Computed values

With vdW-DF2, we obtain for orthorhombic MnCoPtNi in Pmmm a lowest ω_opt(Γ) (< 0 if imaginary) of 97.11 cm-1. With PET-MAD-S 1.6 (machine-learned potential), we obtain for rhombohedral B7N4P3 in R3m (+1.5% biaxial strain in the (0001) plane) a strain energy Es of 5.986 meV atom⁻¹ and a mean in-plane stress (negative in compression) of 7.447 GPa. Calculations on cubic Pt3Au in Pm-3m (on the lattice of Ni3Au) with DFT (PBEsol) yield a D(E) averaged from about 0.2 eV below to about 0.2 eV above EF of 0.823 states/eV per atom and an avg. Fermi velocity vF of 5.076 10⁵ m/s. With r2SCAN+SOC, we obtain for rhombohedral Hg5Sn in R32 (+3% uniaxial strain along [0001]) a D(E) averaged from about 0.2 eV below to about 0.2 eV above EF of 0.343 states/eV per atom. Calculations on zinc-blende GaP (+2.4% biaxial strain in the (001) plane) with r2SCAN+D3(BJ) yield a strain energy Es of 10.36 meV atom⁻¹ and a mean in-plane stress (negative in compression) of 3.359 GPa. With r2SCAN meta-GGA, we obtain for Ru2PtAg in P3m1 (+1.5% biaxial strain in the (0001) plane) a unit-cell parameter a of 2.788 Å, a unit cell dimension c of 26.99 Å, a mass density of 13.85 g/cc, an average nearest-neighbor distance of 2.681 Å, a shortest bond length from Ag to its first coordination sphere of 2.788 Å and a maximum first-shell Ag–neighbour separation r_max of 2.906 Å. With MACE-MPA-0 (machine-learned potential), we obtain for trigonal Bi2SbTe2S in P-3m1 a ΔHf of -0.1 eV per atom. Calculations on tetragonal Ag2CuAl in I-4m2 with rVV10 yield a D(E) averaged from about 0.2 eV below to about 0.2 eV above EF of 0.318 states/eV per atom and an avg. Fermi velocity vF of 10.24 10⁵ m/s. With PET-OMat-S (machine-learned potential), we obtain for MnP-type PtSi (+1% uniaxial strain along [001]) a strain energy Es of 0.921 meV atom⁻¹ and a uniaxial stress σ (positive in tension) of 1.915 GPa. With DFT (PBE), we obtain for tetragonal CoCuAl2 in P4/mmm a volume per atom of 12 A^3/atom. Calculations on Cs2LiInCl6 in Fm-3m (at 1.5 GPa) with DFT (PBEsol) yield a volume per atom of 25 A^3/atom. When Cs2LiInCl6 (R-3m) at ambient pressure is measured, the volume is 28.02 Å³/atom (diffraction). With DFT (PBEsol), we obtain for Mg2Ti3O8 in P63mc (+0.75% uniaxial strain along [0001]) a strain energy Es of 0.247 meV atom⁻¹ and a uniaxial stress σ (positive in tension) of 1.048 GPa. With DFT (PBE), we obtain for rhombohedral PdMg in R-3m a D(E) averaged from about 0.2 eV below to about 0.2 eV above EF of 0.373 states/eV per atom and an energy relative to the CsCl-type phase of 226.8 meV atom⁻¹. With HSE06 hybrid DFT, we obtain for In2Ga2SSe3 in P3m1 a calculated VBM–CBM gap of 1.2 eV. Calculations on orthorhombic TiPtSi2 in Pmn21 (+0.75% biaxial strain in the (001) plane) with optB88-vdW yield a D(E) averaged from about 0.2 eV below to about 0.2 eV above EF of 0.434 states/eV per atom. Calculations on trigonal Lu2ScIn9 in P-3m1 with DFT (PBEsol) yield a D(E) averaged from about 0.4 eV below to about 0.4 eV above EF of 0.437 states/eV per atom. With rVV10, we obtain for BiGe2GaSe5 in P3m1 a calculated Eg (direct) of 0.411 eV. With DFT-LDA, we obtain for a sheet of MoReS4 (+1% biaxial strain in its plane) a lowest ω_opt(Γ) (< 0 if imaginary) of 112.6 cm-1. Calculations on rhombohedral AlP in R-3m (on the lattice of GaP) with DFT (PBE) (remark: without LO-TO splitting) yield a maximum zone-center phonon frequency (no LO-TO splitting) of 466 cm-1. Calculations on monoclinic Sc3InN4 in C2/m with DFT (PBE) yield an electron band mass of 0.48 m0. Calculations on hexagonal Li2Zn in P6/mmm with DFT (PBEsol) yield a bulk modulus K of 33 GPa. Calculations on In2Ga3Al3N8 in Pm (-1.5% biaxial strain in the (001) plane) with DFT (PBEsol) yield a strain energy Es of 6.539 meV atom⁻¹ and a mean in-plane stress (negative in compression) of -5.792 GPa. With WC, we obtain for trigonal LaYO3 in P3m1 (+0.75% biaxial strain in the (10-10) plane) a volume per atom of 15 A^3/atom. Calculations on orthorhombic Co2Pd in Immm (+3% biaxial strain in the (001) plane) with SevenNet-0 (machine-learned potential) (remark: doubtful: it relaxed to a cell whose proportions differ from the given one's by over 8%) yield a volume per atom of 13 A^3/atom. With DFT-LDA, we obtain for an isolated sheet of CaCl2 (+1.5% uniaxial strain in its plane, at right angles to a shortest lattice vector) a valence band maximum below the vacuum level of 8.2 eV. Calculations on monoclinic SnSi3 in Cm with DFT (PBEsol) yield an average nearest-neighbor distance at the 4-coordinate Sn site of 2.586 Å. Calculations on Mg2SiO4 in Fd-3m (-1% biaxial strain in the (001) plane) with DFT (PBEsol) yield a volume per atom of 9 A^3/atom. In experiments on unstrained Mg2SiO4 (Fd-3m), the volume is 9.36 Å³/atom (diffraction). Calculations on hexagonal NbMnFe4 in P-6m2 with SevenNet-l3i5 (machine-learned potential) yield an elastic constant C44 of 65.85 GPa. Calculations on rhombohedral TiSiC2 in R3m (-0.8% uniaxial strain along [0001]) with DFT (PBEsol) yield a unit-cell parameter a of 3.174 Å, a unit cell dimension c of 15.86 Å, a mass density of 3.598 g/cc, an average nearest-neighbor distance of 1.923 Å, a shortest bond length from C to its first coordination sphere of 1.892 Å and a maximum first-shell C–neighbour separation r_max of 2.056 Å. Calculations on an isolated sheet of Fe2PbGeI2 (on the lattice of Al2PbGeI2) with DFT (PBE) yield a net magnetization of 0.8 μB/atom. Calculations on triclinic LiBa5V4O15 in P1 with PBE+U yield a net magnetization of 0.0 μB/atom. Calculations on ScAlO3 perovskite (+1.2% biaxial strain in the (001) plane) with rigid-ion Morse (force field) yield a strain energy Es of 3.726 meV atom⁻¹ and a mean in-plane stress (negative in compression) of 5.113 GPa.